Calculated properties

We ran rSCAN on AuNbTiTa [No. 99] (remark: doubtful: it includes the strain energy of another functional's geometry) and found that its formation energy is -0.17 eV atom⁻¹. We ran OFR2 on Ag2Ti [No. 129] (remark: doubtful: it includes the strain energy of another functional's geometry) and found that its formation energy is -0.03 eV atom⁻¹. When La2Sb [P4/nmm] is calculated with r2SCAN+SOC, the formation energy is -1.04 eV atom⁻¹. In experiments on La2Sb (I4/mmm), the formation enthalpy is -293.8 kJ/mol, or -1.015 eV/atom (300 K, direct-reaction isoperibol calorimetry). We ran PET-OMat-S (machine-learned potential) on NbZr4ScSi4 [No. 83] and found that its formation energy is -0.85 eV atom⁻¹. We ran optB88-vdW on Cd2Li2Rb2SeS3 [No. 5] (remark: doubtful: it includes the strain energy of another functional's geometry) and found that its formation energy is -1.19 eV atom⁻¹. We ran MACE-MPA-0 (machine-learned potential) on LaYTa2O8 [C2] and found that its formation energy is -3.42 eV atom⁻¹. We ran HSE06 on GaRhIrTi [No. 119] and found that its formation energy is -1.08 eV atom⁻¹. We ran RPA@r2SCAN on ScIn3Se6 [R3] and found that its formation energy is -0.92 eV atom⁻¹. When CuRu2W [No. 225] is calculated with PET-OMat-S (machine-learned potential), the formation energy is 0.08 eV atom⁻¹. When TiTaW2 [F-43m] is calculated with r2SCAN+SOC, the formation energy is -0.02 eV atom⁻¹. When InAl3Te4 [No. 121] is calculated with HSE06, the formation energy is -0.18 eV atom⁻¹. We ran PET-OMat-S (machine-learned potential) on B2NP [No. 115] and found that its formation energy is -0.39 eV atom⁻¹. When MoW3Ir2Ni2 [Fmm2] is calculated with MACE-MPA-0 (machine-learned potential), the formation energy is -0.13 eV atom⁻¹. We ran HSE06 on MoHfGe4 [No. 12] and found that its formation energy is -0.23 eV atom⁻¹. We ran BLYP on Ga4Se2Te3S [No. 1] (remark: doubtful: it includes the strain energy of another functional's geometry) and found that its formation energy is -0.43 eV atom⁻¹. We ran HSE06 on TiHf2Ba3P6 [No. 12] and found that its formation energy is -1.19 eV atom⁻¹. When CaHfIr [P4/nmm] is calculated with rSCAN (remark: doubtful: it includes the strain energy of another functional's geometry), the formation energy is -0.71 eV atom⁻¹. We ran PET-OMAD-S (machine-learned potential) on HfSi [P63/mmc] and found that its formation energy is -0.10 eV atom⁻¹. Experiment gives HfSi (Pnma) a formation enthalpy of -34 kcal/mol (298 K, listed as formation energy). When AlAu5 [No. 189] is calculated with PET-OMat-S (machine-learned potential), the formation energy is -0.16 eV atom⁻¹. We ran PET-OMat-S (machine-learned potential) on RuNb2Ti2 [No. 166] and found that its formation energy is -0.19 eV atom⁻¹. We ran PBEsol on CsRbO6 [No. 65] and found that its formation energy is -0.69 eV atom⁻¹. We ran r2SCAN on SrRh3Zn2 [P6/mmm] and found that its formation energy is -0.39 eV atom⁻¹. We ran PBEsol on LaZn3 [Pmmn] and found that its formation energy is -0.29 eV atom⁻¹. We ran HSE06 on AlAgTa [No. 74] and found that its formation energy is 0.00 eV atom⁻¹. We ran N12 on In2KCs2I5 [No. 12] and found that its formation energy is -1.02 eV atom⁻¹. When Pd2K4S5O [No. 8] is calculated with HSE06, the formation energy is -0.63 eV atom⁻¹. We ran MS2 on CuAg [No. 194] and found that its formation energy is 0.40 eV atom⁻¹. We ran LDA on AgGeSeF [No. 129] (remark: doubtful: it includes the strain energy of another functional's geometry) and found that its formation energy is -0.77 eV atom⁻¹. When Pb7Ge9 [No. 156] is calculated with r2SCAN, the formation energy is 0.26 eV atom⁻¹. We ran PET-MAD-S 1.6 (machine-learned potential) on AlSiP [No. 160] and found that its formation energy is -0.43 eV atom⁻¹. We ran r2SCAN on Sn8AgCuPd2 [No. 139] and found that its formation energy is -0.11 eV atom⁻¹. When Sn2GeSi [No. 160] is calculated with HSE06, the formation energy is 0.13 eV atom⁻¹.